Calculated properties

With GGA-PBEsol, we obtain for NaBiO₃ (R3c, No. 161) an arithmetic mean of the Voigt and Reuss shear moduli of 57.57 GPa, a Young's modulus (Voigt–Reuss–Hill average) of 144.8 GPa, an elastic constant C11 of 181.0 GPa, an elastic constant C12 of 61.02 GPa and an elastic constant C13 of 67.67 GPa.
With MACE-MPA-0 (machine-learned potential), we obtain for B1 YAs an arithmetic mean of the Voigt and Reuss shear moduli of 50.06 GPa, a Young's modulus (Voigt–Reuss–Hill average) of 123.2 GPa, an elastic constant C11 of 171.2 GPa, an elastic constant C12 of 28.74 GPa and an elastic constant C44 of 39.40 GPa.
Calculations on Sn2SSe (R-3m) with GGA-PBEsol yield an arithmetic mean of the Voigt and Reuss shear moduli of 33.10 GPa, a Young's modulus (Voigt–Reuss–Hill average) of 83.72 GPa, an elastic constant C11 of 102.1 GPa, an elastic constant C12 of 30.74 GPa, an elastic constant C13 of 46.08 GPa and an elastic constant C33 of 83.74 GPa.
Calculations on rock-salt SnTe (Fm-3m, No. 225) with r²SCAN yield an arithmetic mean of the Voigt and Reuss shear moduli of 30.95 GPa, a Young's modulus (Voigt–Reuss–Hill average) of 75.35 GPa, an elastic constant C11 of 127.2 GPa, an elastic constant C12 of 3.00 GPa, an elastic constant C44 of 18.64 GPa and an isotropic Poisson ratio (VRH) of 0.217. Experiment gives it a shear modulus of 20.8 GPa (isotropic average of measured elastic constants), a Young's modulus of 51.2 GPa (ultrasonic pulse echo), a C11 of 109.3 GPa (298 K), a C12 of 2.1 GPa (298 K), a C44 of 11.33 GPa (rock salt, 300 K) and a Poisson's ratio of 0.267 (isotropic average of measured elastic constants).
Calculations on Ge5HfN8 (Pm) with PET-OMat-S (machine-learned potential) yield an arithmetic mean of the Voigt and Reuss shear moduli of 41.07 GPa and a Young's modulus (Voigt–Reuss–Hill average) of 112.9 GPa.
With PET-OMat-S (machine-learned potential), we obtain for Mn₂FeCoNi₁₂ (Pmmm, No. 47) an arithmetic mean of the Voigt and Reuss shear moduli of 91.73 GPa and a Young's modulus (Voigt–Reuss–Hill average) of 234.2 GPa.
With GGA-PBE, we obtain for ordered HgS₀.₅Se₀.₅ (P6₃mc, No. 186) an arithmetic mean of the Voigt and Reuss shear moduli of 14.00 GPa, a Young's modulus (Voigt–Reuss–Hill average) of 38.12 GPa, an elastic constant C11 of 65.23 GPa, an elastic constant C12 of 38.96 GPa, an elastic constant C13 of 31.44 GPa and an elastic constant C33 of 77.26 GPa.
Calculations on MnFeNi₆ (Cmmm, No. 65) with MEAM (force field) yield an arithmetic mean of the Voigt and Reuss shear moduli of 79.86 GPa and a Young's modulus (Voigt–Reuss–Hill average) of 208.9 GPa.
Calculations on ScInN2 (R-3m) with PET-MAD-S 1.6+D3(BJ) (machine-learned potential) yield an arithmetic mean of the Voigt and Reuss shear moduli of 119.3 GPa, a Young's modulus (Voigt–Reuss–Hill average) of 298.8 GPa, an elastic constant C11 of 396.3 GPa, an elastic constant C12 of 113.3 GPa, an elastic constant C13 of 101.2 GPa and an elastic constant C33 of 385.1 GPa.
Calculations on Ga3PAs2 (P3m1) with PBEsol+D3(BJ) yield an arithmetic mean of the Voigt and Reuss shear moduli of 46.00 GPa, a Young's modulus (Voigt–Reuss–Hill average) of 115.0 GPa, an elastic constant C11 of 146.8 GPa, an elastic constant C12 of 46.43 GPa and an elastic constant C13 of 37.07 GPa.
With PET-OMat-S (machine-learned potential), we obtain for RuCo₂Si₆ (P-3m1, No. 164) an arithmetic mean of the Voigt and Reuss shear moduli of 52.64 GPa, a Young's modulus (Voigt–Reuss–Hill average) of 141.7 GPa, an elastic constant C11 of 212.2 GPa, an elastic constant C12 of 103.9 GPa, an elastic constant C13 of 132.0 GPa and an elastic constant C33 of 227.4 GPa.
With GGA-PBE, we obtain for PbSiO₃ (Pm-3m, No. 221) an arithmetic mean of the Voigt and Reuss shear moduli of 116.0 GPa, a Young's modulus (Voigt–Reuss–Hill average) of 291.4 GPa, an elastic constant C11 of 268.5 GPa, an elastic constant C12 of 164.8 GPa and an elastic constant C44 of 197.2 GPa. When PbSiO3 (amorphous) is measured, the Young's modulus is 44.08 GPa.
With SevenNet-0 (machine-learned potential), we obtain for NbWRh₃Co₃ (P-4m2, No. 115) an arithmetic mean of the Voigt and Reuss shear moduli of 49.82 GPa, a Young's modulus (Voigt–Reuss–Hill average) of 138.6 GPa, an elastic constant C11 of 246.4 GPa, an elastic constant C12 of 191.9 GPa, an elastic constant C13 of 186.2 GPa and an elastic constant C33 of 290.0 GPa.
Calculations on 2H-AlP with PET-MAD-S 1.6 (machine-learned potential) yield an arithmetic mean of the Voigt and Reuss shear moduli of 48.27 GPa, a Young's modulus (Voigt–Reuss–Hill average) of 121.0 GPa, an elastic constant C11 of 152.3 GPa, an elastic constant C12 of 54.33 GPa, an elastic constant C13 of 36.70 GPa and an elastic constant C33 of 175.6 GPa.
With GGA-PBE, we obtain for K3P (P63/mmc) (on the lattice of K3As) an arithmetic mean of the Voigt and Reuss shear moduli of 3.25 GPa, a Young's modulus (Voigt–Reuss–Hill average) of 8.84 GPa, an elastic constant C11 of 14.81 GPa, an elastic constant C12 of 12.40 GPa, an elastic constant C13 of 3.50 GPa and an elastic constant C33 of 25.57 GPa.
Calculations on Au₄Al₅Zn₃ (P-42m, No. 111) with PET-OMat-S (machine-learned potential) yield an arithmetic mean of the Voigt and Reuss shear moduli of 7.96 GPa, a Young's modulus (Voigt–Reuss–Hill average) of 23.18 GPa, an elastic constant C11 of 94.13 GPa, an elastic constant C12 of 84.60 GPa, an elastic constant C13 of 80.92 GPa and an elastic constant C33 of 97.83 GPa.
Calculations on FeRu (Fd-3m) with PET-OMat-S (machine-learned potential) (remark: not the ground state) yield an arithmetic mean of the Voigt and Reuss shear moduli of 100.4 GPa, a Young's modulus (Voigt–Reuss–Hill average) of 243.3 GPa, a highest phonon frequency at q = 0 for the cell used in the calculation of 215.9 cm^-1, an energy per atom referenced to the R-3m atomic arrangement of 0.401 meV per atom, an isotropic Poisson ratio (VRH) of 0.211 and a v_L (polycrystal) of 5.214 km s⁻¹.
With SevenNet-l3i5 (machine-learned potential), we obtain for L12 ScGa₃ (fixed ScAl₃ cell) an arithmetic mean of the Voigt and Reuss shear moduli of 19.86 GPa, a Young's modulus (Voigt–Reuss–Hill average) of 54.33 GPa, an elastic constant C11 of 97.10 GPa, an elastic constant C12 of 54.23 GPa, an elastic constant C44 of 18.87 GPa and an isotropic Poisson ratio (VRH) of 0.368.
With PET-OMat-S (machine-learned potential), we obtain for YPdC2 (Amm2) an arithmetic mean of the Voigt and Reuss shear moduli of 58.76 GPa, a Young's modulus (Voigt–Reuss–Hill average) of 153.4 GPa, an isotropic Poisson ratio (VRH) of 0.305, a v_L (polycrystal) of 5.630 km s⁻¹, a speed of sound (shear waves, polycrystal) of 2.982 km s⁻¹ and a Debye temperature from elastic constants of 413.9 K.
With LDA, we obtain for PbSnSSe (Pmm2) (remark: doubtful) an arithmetic mean of the Voigt and Reuss shear moduli of 26.55 GPa, a Young's modulus (Voigt–Reuss–Hill average) of 68.11 GPa, an isotropic Poisson ratio (VRH) of 0.283, a v_L (polycrystal) of 3.508 km s⁻¹, a speed of sound (shear waves, polycrystal) of 1.931 km s⁻¹ and a Debye temperature from elastic constants of 217.8 K.
With non-SCC DFTB (tight binding), we obtain for zinc-blende SiC an arithmetic mean of the Voigt and Reuss shear moduli of 186.1 GPa, a Young's modulus (Voigt–Reuss–Hill average) of 425.5 GPa, a relative energy E_rel (reference: P63mc structure) of -4.03 meV per atom, an isotropic Poisson ratio (VRH) of 0.143, an empirically predicted hardness H_V of 28.10 GPa and a v_L (polycrystal) of 11.89 km s⁻¹. In the lab, SiC (F-43m) shows a shear modulus of 192 GPa (zinc blende (3C, beta), quoted earlier experiment), a Young's modulus of 460 GPa (β, single crystal, nanoindentation), a Poisson's ratio of 0.2 (chemical vapour deposited), a Vickers hardness of 2500 kgf/mm², or 24.52 GPa (β, pressureless-sintered dense commercial ceramic) and a longitudinal speed of sound of 11.2 km/s (cubic).
Calculations on BiSb₃Zr₄O₁₄ (R-3m, No. 166) with MACE-MPA-0+D3(BJ) (machine-learned potential) yield an arithmetic mean of the Voigt and Reuss shear moduli of 72.61 GPa, a Young's modulus (Voigt–Reuss–Hill average) of 190.4 GPa, an elastic constant C11 of 263.1 GPa, an elastic constant C12 of 119.6 GPa, an elastic constant C13 of 121.3 GPa and an elastic constant C33 of 261.5 GPa.
With GGA-PBE, we obtain for ordered SrZr₀.₅Ti₀.₅O₃ (Amm2, No. 38) (initial space group Amm2) an arithmetic mean of the Voigt and Reuss shear moduli of 51.52 GPa, a Young's modulus (Voigt–Reuss–Hill average) of 135.6 GPa, an isotropic Poisson ratio (VRH) of 0.316, a v_L (polycrystal) of 6.193 km s⁻¹ and a speed of sound (shear waves, polycrystal) of 3.212 km s⁻¹.
With MACE-MPA-0 (machine-learned potential), we obtain for In₂GaSb₂As (Imm2, No. 44) an arithmetic mean of the Voigt and Reuss shear moduli of 19.72 GPa, a Young's modulus (Voigt–Reuss–Hill average) of 51.43 GPa, an isotropic Poisson ratio (VRH) of 0.304, an empirically predicted hardness H_V of 2.977 GPa, a v_L (polycrystal) of 3.609 km s⁻¹ and a speed of sound (shear waves, polycrystal) of 1.915 km s⁻¹.